Simulation summary

At the PET-OMat-S (machine-learned potential) level, Ir2CoNi (space group I-4m2) (remark: without LO-TO splitting) shows a highest-frequency Γ mode without LO–TO splitting of 234 cm^-1.

When unstrained Au (Fm-3m) is measured, the volume is 16.96 Å³/atom (diffraction). According to MACE-MPA-0 (machine-learned potential), Au (space group Fm-3m) (+2% uniaxial strain along [110]) has a cell volume per atom of 18.1 Å^3/atom.

At the BEEF-vdW level, AuV (space group P4/nmm, tetragonal) (remark: doubtful: the cells may be in different spin or electronic states, so their differences needn't come from the stated change) shows a lowest optical phonon frequency at Γ (imaginary shown as negative) of 85.89 cm^-1.

According to DFT-PBEsol, NiZrSi (space group C2/m, monoclinic) has a density of states within about 0.2 eV of the Fermi energy of 0.761 states/eV per atom, a Hill-averaged shear modulus GH of 71.23 GPa, a polycrystalline Young's modulus (Hill) of 188.1 GPa, an isotropically averaged Drude plasma energy of 3.422 eV, a ρ0λ averaged over transport directions of 12.61 10⁻¹⁶ Ω m² and a Poisson's ratio from the Hill-averaged bulk and shear moduli of 0.320.

According to DFT-HSE06, Cd3MgTe4 (space group P-4m2, tetragonal) has a cell volume per atom of 34.9 Å^3/atom.

According to PBEsol+DMFT, PtTiGe (space group P6_3mc, hexagonal) has a largest lasting magnetic moment of any d shell in the paramagnetic regime of 0.104 μB, a largest unscreened (instantaneous) d-shell local moment of 1.607 μB and a mass enhancement m*/m of 1.183.

At the rev-vdW-DF2 level, B2 AlRu (space group Pm-3m, cubic) (uniaxial strain ∥ [111]: -1.5%) shows a density of states within about 0.2 eV of the Fermi energy of 0.784 states/eV per atom, a mean magnitude of the group velocity on the Fermi surface of 5.623 10⁵ m/s, an E(ε) − E(0) of 3.114 meV atom⁻¹ and a stress along the uniaxial loading direction (positive for tension) of -5.074 GPa.

In experiments on unstrained CuPN2 (I-42d), a = 4.503, c = 7.616 Å (powder X-ray diffraction). According to DFT-r2SCAN, CuPN2 (space group I-42d, tetragonal) (uniaxial strain ∥ [110]: +2.25%) has a lattice constant a of 4.508 angstrom, a lattice parameter c of 7.590 angstrom, a crystallographic density Dx of 5.278 g/cm³, an average distance from each atom to its closest neighbor of 1.756 angstrom, a d_min(P–first shell) of 1.644 angstrom and a maximum first-shell P–neighbour separation r_max of 1.647 angstrom.

At the PET-MAD-S 1.6 (machine-learned potential) level, Cd3CaO4 (space group Pm-3m, cubic) shows a cell volume per atom of 13.2 Å^3/atom.

At the DFT-r2SCAN level, Hf2N2Te (space group Immm, orthorhombic) shows a cell volume per atom of 19.0 Å^3/atom.

At the DFT-PBEsol level, Al3CuAu2 (space group P-3m1, trigonal) shows a formation energy from the elements of -0.26 eV atom⁻¹.

According to DFT-r2SCAN, TlInTe2 (space group I-4m2) (remark: without LO-TO splitting) has a highest-frequency Γ mode without LO–TO splitting of 177 cm^-1.

In experiments on unstrained MgTe (P63mc), the volume is 32.42 Å³/atom (diffraction). According to PET-OMat-S+D3(BJ) (machine-learned potential), MgTe (space group Fm-3m, cubic) (+1.5% (111) biaxial strain) has a cell volume per atom of 25.9 Å^3/atom.

At the PET-OMat-S (machine-learned potential) level, Cu6AlRh (space group P4/mmm, tetragonal) shows a Hill-averaged shear modulus GH of 53.84 GPa, a polycrystalline Young's modulus (Hill) of 144.3 GPa, a C11 of 213.4 GPa, a C12 of 96.47 GPa, a C13 of 139.4 GPa and a C33 of 179.1 GPa.

At the DFT-PBEsol level, LaGaOSeS (space group P21/m) shows a cell volume per atom of 18.8 Å^3/atom.

According to DFT-PBEsol, K2CdBrCl3 (space group Cm) has a cell volume per atom of 28.5 Å^3/atom.

According to DFT-HSE06, AlOsMn (space group P4/nmm, tetragonal) (remark: without LO-TO splitting) has a highest-frequency Γ mode without LO–TO splitting of 402 cm^-1.

At the DFT-PBEsol level, Cd2Ir3Zr2 (space group R-3m, rhombohedral) (uniaxial strain ∥ [1-100]: +2.4%) shows a cell volume per atom of 18.6 Å^3/atom.

At the DFT-HSE06 level, ZnO (space group P6_3mc, hexagonal) (+1% (11-20) biaxial strain) shows an out-of-plane strain normal to (11-20) of -1.022 %.

According to DFT-HSE06, HgCu2GeTeS2Se (space group Cm, monoclinic) has a calculated band gap Eg of 0.74 eV.

Experiment gives TaNO (P21/c) a band gap of 2.25 eV (powder, optical). At the DFT-HSE06 level, beta-TaNO shows a calculated band gap Eg of 3.14 eV.

At the DFT-r2SCAN level, ZrCu2P2 (space group P-3m1, trigonal) shows a B0 of 139 GPa.

According to DFT-PBEsol, Pb2MgS3 (space group Immm, orthorhombic) has an electron band mass of 0.24 m0.

According to DFT-r2SCAN, CaIrCu (space group Imma) (on the lattice of CaIrPd) has a room-temperature resistivity of 48.8 μΩ cm.